* cubic CuAl in Pm-3m: DFT-PBE volume 13.4 Å³ per atom [experiment: CuAl (C2/m): volume = 14.03 Å³/atom (diffraction)]
* rhombohedral TaLaBa2O6 in R-3, +3% biaxial strain in the (0001) plane: PW91 (remark: doubtful) hole mass (harmonic mean over directions) 2.648 m_e
* VFe3N in Pm-3m: MACE-MPA-0 (machine-learned potential) bulk modulus 202 GPa
* orthorhombic lead metasilicate in Cmcm: PBE+D3(BJ) energy of formation -1.86 eV per atom [experiment: PbSiO3 (alamosite, P2/c): formation enthalpy = -273.83 kcal/mol]
* hexagonal molybdenum ditelluride, +1.5% biaxial strain in the (0001) plane, other dimensions held: rev-vdW-DF2 mean distance to the nearest neighbour 2.743 Å, shortest distance from Mo to its first shell of neighbours 2.743 Å, longest distance from Mo to its first shell of neighbours 2.743 Å
* rhombohedral ordered ScIn0.5Al0.5O3 in R3, on the lattice of Sc2GaAlO6: DFT-PBE mean distance to the nearest neighbour 1.954 Å, mean distance from the In site to its 6 nearest neighbours 2.172 Å
* Ge5Si3 in P3m1, at 1 GPa: DFT-PBEsol calculated smallest direct gap 0.458 eV
* orthorhombic ordered Sc0.75Ga0.25N in Cmmm: DFT-r2SCAN (remark: doubtful: it includes the strain energy of another functional's geometry) energy of formation -1.66 eV per atom
* willemite-II silicon nitride, at 12 GPa: DFT-PBEsol (remark: without LO-TO splitting) top optical phonon 971 cm⁻¹ [experiment: Si3N4 (P63/m) at ambient pressure: highest zone-centre phonon = 1047 cm⁻¹ (Raman)]
* rhombohedral ordered In0.4Ga0.6As in R3m, +1% biaxial strain in the (0001) plane: GFN1-xTB (tight binding) volume 25.2 Å³ per atom
* rhombohedral cadmium chloride in R-3m, +3% shear strain between [0001] and [1-100]: DFT (LDA) lowest optical phonon at the zone centre (negative if imaginary) 141.8 cm⁻¹
* tetragonal diindium pentatelluride in I4/m, +1.5% uniaxial strain along [001]: DFT (LDA) volume 33.2 Å³ per atom [experiment: unstrained In2Te5 (C2/c): volume = 35.19 Å³/atom (diffraction)]
* monoclinic ordered W0.4Mo0.6 in C2/m, +1.5% uniaxial strain along [100]: DFT-r2SCAN longest distance from W to its first shell of neighbours 2.760 Å, mean transverse strain -0.405 %
* hexagonal TiSiC2 in P63mc, +3% biaxial strain in the (0001) plane: DFT-PBE mean electron mass 0.44 electron masses
* trigonal VTaCN in P3m1: SevenNet-0 (machine-learned potential) elastic constant C11 390.1 GPa, elastic constant C12 244.1 GPa, elastic constant C13 193.2 GPa, elastic constant C33 532.1 GPa, elastic constant C44 -47.19 GPa
* Li2Co3SbO8 in R-3m: PBE+U volume 10.0 Å³ per atom
* orthorhombic WTa2CN2 in Amm2: DFT (LDA) energy of formation -1.00 eV per atom
* cubic Co2Ta in Fd-3m, +1% biaxial strain in the (111) plane, other dimensions held: DFT (LDA) net moment 0.17 μB per atom
* Ta3Ag in Pm-3n: DFT-PBEsol density of states within about 0.2 eV of the Fermi level 1.469 states/eV per atom
* Sn2Bi2Se5 in Cm: DFT-r2SCAN volume 30.0 Å³ per atom
* trigonal SnHg2F6 in P-31m: SevenNet-0 (machine-learned potential) (remark: without LO-TO splitting) top optical phonon 293 cm⁻¹
* rhombohedral ordered Mg0.5Zn0.5HfO3 in R3: DFT-r2SCAN calculated band gap 5.23 eV
* ordered In0.5Ga0.5Te, sheet: DFT-r2SCAN calculated smallest direct gap 1.752 eV
* monoclinic CaLiHGeO4 in P21: DFT-PBEsol mean electron mass 0.46 electron masses